Computed values

compound; space group; system; method; average volume per atom [A^3/atom]; measured
Sc₄PTe₄; C2/m, monoclinic; -; HSE; 25.7; -
15R-ZnS; -; (0001)-plane biaxial strain: +4.5%; r²SCAN; 20.8; unstrained ZnS (15-layer polytype, R3m): volume 19.85 Å³/atom (diffraction)
WNbAl10; P312; -; PET-OMat-S (machine-learned potential); 15.8; -
IrKSe₂; P3̄m1, trigonal; -; GGA-PBEsol; 22.7; -
PbCdAgNaO₄; I4̄, tetragonal; -; HSE; 16.9; -
HfZrTa2Ge2; I4mm; +1% uniaxial strain along [110]; r²SCAN; 18.6; -
PdNi₂S₄; Cmmm, orthorhombic; at 12 GPa; MS1; 14.1; -
ilmenite SnCdO₃; R3̄, rhombohedral; uniaxial strain ε = -0.75% along [112̄0]; GGA-PBEsol; 13.0; -
Ba4SeTe3; Pmmm; at 3 GPa; PET-MAD-S 1.6 (machine-learned potential); 38.6; -
AlSc₂N₃; I4/mmm, tetragonal; uniaxial strain ε = +1.5% along [001]; SCAN; 10.6; -
CsAuZnTe2; Cmme; -; SevenNet-0 (machine-learned potential); 37.2; -
Ga₃In₂As₂Sb₃; R3m, rhombohedral; (101̄0)-plane biaxial strain: -1%; PET-OMAD-S (machine-learned potential); 28.1; -
Al2PSb; R3m; -; PET-OMAD-S (machine-learned potential); 24.5; -
MgBaO₂; P4/nmm, tetragonal; at 12 GPa; MACE-MPA-0 (machine-learned potential); 14.1; -
In₃GaP₃Bi; Pmm2, orthorhombic; -; GGA-PBEsol; 26.5; -
cubic diamond (C); -; (110)-plane biaxial strain: +1.2%; DFT-LDA; 5.6; unstrained C (Fd-3m): volume 5.67 Å³/atom (323 K, diffraction)
Ba2RuH6; Fm-3m; -; WC; 14.0; -
SnZn₂Zr₂; Cmmm, orthorhombic; -; GGA-PBEsol; 18.3; -
PbSnCd₂PAs₃; P1, triclinic; -; GGA-PBEsol; 27.9; -
Na2LiLu3S6; C2/m; -; vdW-DF-C09; 20.5; -
TaRu3Al2; P4/mmm; -; MS0; 14.1; -
Ge₃Bi₂Se₂Te₄; R3m, rhombohedral; -; optPBE-vdW; 30.6; -
GeSi₂; P3m1, trigonal; uniaxial strain ε = -1.2% along [0001]; MS1; 20.7; -
Li₅NBr₂; Immm, orthorhombic; -; MACE-MPA-0 (machine-learned potential); 17.3; -
Zn₄MgSeTe₄; Imm2, orthorhombic; -; r²SCAN; 28.3; -
Ta3Mo3Ge2Si; P-62m; -; r²SCAN; 15.6; -
AlCu₄Ti; Cmmm, orthorhombic; -; EAM (force field); 13.9; -
ScYCS; P6₃mc, hexagonal; -; r²SCAN; 17.3; -
Ti₂NAs; P6₃/mmc, hexagonal; -; r²SCAN; 12.8; -
TiLi₂K₂S₄; C222, orthorhombic; -; SevenNet-0 (machine-learned potential); 24.8; -
PtCd₂BaSi; I4mm, tetragonal; -; r²SCAN-L; 24.1; -
ScBa₂O₃F; P4/nmm, tetragonal; -; r²SCAN+D3(BJ); 16.6; -